Calculated properties

orthorhombic tantalum oxide Ta2O5 (space group Cmmm, No. 65); vdW-DF2; atomic volume: 14.6 Å³/atom [experiment: Ta2O5 (Pmmm): volume 12.73 Å³/atom (diffraction)]
rhombohedral KNiP3O9 (space group R3, No. 146); PBE+U; total magnetic moment per atom: 0.14 Bohr magnetons per atom
silver bromide AgBr, 2D sheet; HSE06; computed E_gap: 2.95 eV
K2AgVSe4 (space group Fddd), -1% biaxial strain in the (001) plane; PBEsol; ΔE vs. the undeformed cell: 1.006 meV atom⁻¹; mean biaxial stress (tension positive): -0.553 GPa
trigonal Nb5MoC3P3 (space group P3m1, No. 156); PET-MAD-S 1.6 (machine-learned potential); atomic volume: 13.4 Å³/atom
CoI2 (space group C2/m); vdW-DF-C09; computed E_gap: 0.00 eV
tetragonal manganese oxide MnO (space group I-4m2, No. 119), -0.75% biaxial strain in the (001) plane; SevenNet-0 (machine-learned potential) (remark: doubtful: it relaxed to a cell whose proportions differ from the given one's by over 8%); atomic volume: 14.1 Å³/atom [experiment: unstrained MnO (Fm-3m): volume 10.98 Å³/atom (diffraction)]
tetragonal intermetallic AuGa2 (space group P4/mmm, No. 123); PET-OMat-S (machine-learned potential); lowest optical-branch frequency at the BZ center (negative for an imaginary mode): 50.76 cm^-1